As measured, undoped AgSe2NbO7 (Cmcm) has a band gap of 3.12 eV (powder, 295 K, diffuse reflectance). Within rVV10, Al substituting for Se in AgSe2NbO7 (Cmcm) (1 in 8) is found to have a calculated widest gap in the density of states around E_F of 1.357 eV and a calculated energy of the lowest unoccupied state relative to the highest occupied state of 0.144 eV. Within r2SCAN+D3(BJ)-ATM, Ge at the P position (GeP) (next to 1 P) in Ba5P4 (Cmce) (1 in 16) is found to have a calculated widest gap in the density of states around E_F of 0.608 eV and a calculated energy of the lowest unoccupied state relative to the highest occupied state of 0.360 eV. Within r2SCAN+D3(BJ), a neutral H interstitial defect (H_i) in BiSF (Pnma) (24-atom cell) is found to have a calculated widest gap in the density of states around E_F of 2.141 eV and a calculated energy of the lowest unoccupied state relative to the highest occupied state of 0.000 eV. Within PBE0-1/3, VNb4O12 (P1) is found to have a calculated widest gap in the density of states around E_F of 5.003 eV, a calculated energy of the lowest unoccupied state relative to the highest occupied state of 5.003 eV and a max. atomic spin moment m_s of 0.821 μB.